Benchmark for marcasite-type RuN2

### Bulk modulus
| source | value | notes |
|---|---|---|
| lab | 330 GPa | equation of state |
| DFT (r2SCAN) | 311 GPa | calculated |
| hybrid DFT (HSE06) | 319.6 GPa | calculated |
| DFT-PBE | 290 GPa | calculated |
| PET-OMat-S (machine-learned potential) | 272.4 GPa | calculated |
| DFT-PBEsol | 332.6 GPa | calculated |